PET-OMat-S (machine-learned potential) run on Fe2Ir3Zn (space group P4/mmm) finished: polycrystalline shear modulus in the Voigt-Reuss-Hill approximation = 131.4 GPa, VRH Young's modulus = 316.2 GPa, C11 = 365.6 GPa, C12 = -9.59 GPa, C13 = 135.0 GPa, C33 = 392.6 GPa
MACE-MPA-0 (machine-learned potential) run on Ta3NbRh12 (space group Im-3m) finished: polycrystalline shear modulus in the Voigt-Reuss-Hill approximation = 147.7 GPa, VRH Young's modulus = 376.9 GPa, highest Γ-point phonon frequency of the simulation cell = 234.8 cm⁻¹, E_mix (ref. TaRh3 and NbRh3, both Pm-3m) = -1.550 meV atom⁻¹, Voigt-Reuss-Hill Poisson ratio ν_VRH = 0.276, polycrystalline longitudinal sound velocity = 6.049 km/s
r2SCAN run on Ba3SrPt4Te4 (space group C2/m) finished: polycrystalline shear modulus in the Voigt-Reuss-Hill approximation = 27.07 GPa, VRH Young's modulus = 71.10 GPa, E_mix (ref. BaPtTe and SrPtTe, both P63/mmc) = 4.679 meV atom⁻¹, Voigt-Reuss-Hill Poisson ratio ν_VRH = 0.313, polycrystalline longitudinal sound velocity = 3.387 km/s, polycrystalline transverse sound velocity = 1.767 km/s
EAM (force field) run on Co2Pt3Ni (space group P-3m1) finished: polycrystalline shear modulus in the Voigt-Reuss-Hill approximation = 63.60 GPa, VRH Young's modulus = 174.2 GPa, C11 = 327.1 GPa, C12 = 183.0 GPa, C13 = 162.4 GPa, C33 = 334.2 GPa
PET-OMat-S (machine-learned potential) run on WPt5Zn4 (space group P4/mmm) finished: polycrystalline shear modulus in the Voigt-Reuss-Hill approximation = 69.49 GPa, VRH Young's modulus = 185.2 GPa, C11 = 307.6 GPa, C12 = 104.8 GPa, C13 = 152.2 GPa, C33 = 226.9 GPa
PET-MAD-S 1.6 (machine-learned potential) run on Ti2CSn (space group C2/m) finished: polycrystalline shear modulus in the Voigt-Reuss-Hill approximation = 74.89 GPa, VRH Young's modulus = 184.5 GPa, C11 = 223.9 GPa, C12 = 72.50 GPa, C13 = 57.55 GPa, C33 = 209.4 GPa; vs experimental value: Ti2CSn (P63/mmc): shear modulus 83.9 GPa, Young's modulus 207.4 GPa
MACE-MPA-0 (machine-learned potential) run on Co6Pd (space group P-3m1) finished: polycrystalline shear modulus in the Voigt-Reuss-Hill approximation = 88.34 GPa, VRH Young's modulus = 229.8 GPa, C11 = 324.1 GPa, C12 = 148.4 GPa, C13 = 104.3 GPa, C33 = 366.6 GPa
MACE-MPA-0 (machine-learned potential) run on Ti2V2CN3 (space group R-3m) finished: polycrystalline shear modulus in the Voigt-Reuss-Hill approximation = 150.4 GPa, VRH Young's modulus = 380.2 GPa, C11 = 462.1 GPa, C12 = 177.8 GPa, C13 = 180.1 GPa, C33 = 415.2 GPa
PET-MAD-S 1.6 (machine-learned potential) run on Zn3CdGe2Pb2As8 (space group C2) finished: polycrystalline shear modulus in the Voigt-Reuss-Hill approximation = 30.30 GPa, VRH Young's modulus = 77.61 GPa, highest Γ-point phonon frequency of the simulation cell = 264.5 cm⁻¹, E_mix (ref. Zn2GePbAs4 and Cd2GePbAs4, both I-42m) = 4.581 meV atom⁻¹, Voigt-Reuss-Hill Poisson ratio ν_VRH = 0.281, polycrystalline longitudinal sound velocity = 4.055 km/s
PBEsol run on In4AlP2Sb3 (space group Imm2) finished: polycrystalline shear modulus in the Voigt-Reuss-Hill approximation = 24.91 GPa, VRH Young's modulus = 64.55 GPa, Voigt-Reuss-Hill Poisson ratio ν_VRH = 0.296, empirical-model Hv = 3.761 GPa, polycrystalline longitudinal sound velocity = 4.086 km/s, polycrystalline transverse sound velocity = 2.201 km/s
SevenNet-0 (machine-learned potential) run on MgHgZnTe3 (space group Cm) finished: polycrystalline shear modulus in the Voigt-Reuss-Hill approximation = 12.05 GPa, VRH Young's modulus = 32.63 GPa, Voigt-Reuss-Hill Poisson ratio ν_VRH = 0.354, polycrystalline longitudinal sound velocity = 3.099 km/s, polycrystalline transverse sound velocity = 1.472 km/s, θ_D^el = 152.9 K
SevenNet-l3i5 (machine-learned potential) run on RhGaO4 (space group I41md) finished: polycrystalline shear modulus in the Voigt-Reuss-Hill approximation = 64.93 GPa, VRH Young's modulus = 175.2 GPa, C11 = 332.0 GPa, C12 = 61.09 GPa, C13 = 154.4 GPa, C33 = 379.1 GPa
MACE-MPA-0 (machine-learned potential) run on HfCrAs (space group P-62m) (remark: doubtful: it relaxed to a cell whose proportions differ from the given one's by over 8%) finished: polycrystalline shear modulus in the Voigt-Reuss-Hill approximation = 72.22 GPa, VRH Young's modulus = 188.3 GPa, C11 = 260.1 GPa, C12 = 120.6 GPa, C13 = 120.6 GPa, C33 = 204.2 GPa
MACE-MPA-0 (machine-learned potential) run on MgYZn2In (space group F222) finished: polycrystalline shear modulus in the Voigt-Reuss-Hill approximation = 31.10 GPa, VRH Young's modulus = 80.41 GPa, highest Γ-point phonon frequency of the simulation cell = 270.5 cm⁻¹, Voigt-Reuss-Hill Poisson ratio ν_VRH = 0.293, polycrystalline longitudinal sound velocity = 4.359 km/s, polycrystalline transverse sound velocity = 2.359 km/s
PET-MAD-S 1.6 (machine-learned potential) run on MgZnTe2 (space group Pmn21) finished: polycrystalline shear modulus in the Voigt-Reuss-Hill approximation = 17.25 GPa, VRH Young's modulus = 45.28 GPa, Voigt-Reuss-Hill Poisson ratio ν_VRH = 0.312, polycrystalline longitudinal sound velocity = 3.701 km/s, polycrystalline transverse sound velocity = 1.933 km/s, θ_D^el = 204.9 K
PBEsol run on Ta3Nb2W5 (space group P2/m) finished: polycrystalline shear modulus in the Voigt-Reuss-Hill approximation = 81.83 GPa, VRH Young's modulus = 222.0 GPa, Voigt-Reuss-Hill Poisson ratio ν_VRH = 0.356, polycrystalline longitudinal sound velocity = 4.695 km/s, polycrystalline transverse sound velocity = 2.219 km/s, θ_D^el = 292.2 K
PET-OMat-S (machine-learned potential) run on Sc5SbP3Se (space group Cm) finished: polycrystalline shear modulus in the Voigt-Reuss-Hill approximation = 52.55 GPa, VRH Young's modulus = 130.2 GPa, highest Γ-point phonon frequency of the simulation cell = 331.4 cm⁻¹, E_mix (ref. Sc5Sb4Se and Sc5P4Se, both I4/m) = 38.89 meV atom⁻¹, Voigt-Reuss-Hill Poisson ratio ν_VRH = 0.238, polycrystalline longitudinal sound velocity = 6.031 km/s
SevenNet-0 (machine-learned potential) run on Ba2In2AsP (space group Pmn21) finished: polycrystalline shear modulus in the Voigt-Reuss-Hill approximation = 12.55 GPa, VRH Young's modulus = 33.08 GPa, highest Γ-point phonon frequency of the simulation cell = 185.5 cm⁻¹, E_mix (ref. BaInP and BaInAs, both Pnma) = 1.305 meV atom⁻¹, Voigt-Reuss-Hill Poisson ratio ν_VRH = 0.318, polycrystalline longitudinal sound velocity = 3.006 km/s
SevenNet-0 (machine-learned potential) run on monoclinic YNbO4 finished: polycrystalline shear modulus in the Voigt-Reuss-Hill approximation = 50.65 GPa, VRH Young's modulus = 134.5 GPa, Voigt-Reuss-Hill Poisson ratio ν_VRH = 0.328, polycrystalline longitudinal sound velocity = 6.099 km/s, polycrystalline transverse sound velocity = 3.085 km/s, θ_D^el = 440.4 K
PET-OMat-S (machine-learned potential) run on Ti3Mo2Pt (space group P4/mmm) finished: polycrystalline shear modulus in the Voigt-Reuss-Hill approximation = 30.24 GPa, VRH Young's modulus = 85.78 GPa, C11 = 223.3 GPa, C12 = 164.5 GPa, C13 = 135.3 GPa, C33 = 260.4 GPa
r2SCAN run on Ir4Rh4Zn4AlIn3 (space group P-43m) finished: polycrystalline shear modulus in the Voigt-Reuss-Hill approximation = 88.38 GPa, VRH Young's modulus = 231.7 GPa, C11 = 292.8 GPa, C12 = 159.8 GPa, C44 = 106.9 GPa, E_mix (ref. IrRhZnAl and IrRhZnIn, both P-43m) = 32.80 meV atom⁻¹
PET-MAD-S 1.6 (machine-learned potential) run on Ru4Pt3 (space group I4/mmm) finished: polycrystalline shear modulus in the Voigt-Reuss-Hill approximation = 124.5 GPa, VRH Young's modulus = 322.9 GPa, C11 = 495.3 GPa, C12 = 127.3 GPa, C13 = 185.6 GPa, C33 = 399.3 GPa
r2SCAN run on tetragonal SiS2 (space group I-42d) finished: polycrystalline shear modulus in the Voigt-Reuss-Hill approximation = 22.09 GPa, VRH Young's modulus = 53.32 GPa, C11 = 59.63 GPa, C12 = -2.38 GPa, C13 = 29.51 GPa, C33 = 55.68 GPa
HSE06 run on BeCd3TeSe3 (space group R3m) finished: polycrystalline shear modulus in the Voigt-Reuss-Hill approximation = 21.05 GPa, VRH Young's modulus = 55.75 GPa, E_mix (ref. BeCd3Se4 and BeCd3Te4, both P-43m) = 13.68 meV atom⁻¹, Voigt-Reuss-Hill Poisson ratio ν_VRH = 0.324, polycrystalline longitudinal sound velocity = 3.843 km/s, polycrystalline transverse sound velocity = 1.961 km/s